Computed values

With r²SCAN+rVV10, we obtain for rock-salt lanthanum monosulphide [Fm-3m] (remark: the same as without the splitting, since it is a metal in r²SCAN+rVV10) a highest phonon at Γ with LO-TO splitting of 264 cm⁻¹.
Calculations on TmPt3 [Pm-3m] with r²SCAN+D4 (remark: 4f moments left out) yield a net moment of 0.0 μB/atom.
Calculations on stolzite (lead(II) tungstate) with B3LYP yield a lattice constant a of 5.559 Å and a lattice constant c of 12.289 Å. When PbWO4 (I41/a) is measured, a = 5.46, c = 12.05 Å (stolzite).
Calculations on cubic BZO [Pm-3m] with rev-vdW-DF2 yield a bulk modulus of 158 GPa.
With HSEsol, we obtain for zircon-type erbium orthophosphate (remark: the highest of several in any direction) a LO phonon at Γ of 1225 cm⁻¹.
Calculations on PdSn2 [I41/acd] with LAK yield a lattice constant a of 6.700 Å and a lattice constant c of 25.134 Å. When it is measured, a = 6.492, c = 24.363 Å (tetragonal, powder XRD).
Calculations on Fe2Mo3O8 [P63mc] with PBE0 yield a volume of 11 Å³/atom. In experiments on it, the volume is 11.20 Å³/atom (diffraction).
With DFT-r2SCAN, we obtain for Cu2Y [Imma] an energy of formation of -0.2 eV/atom.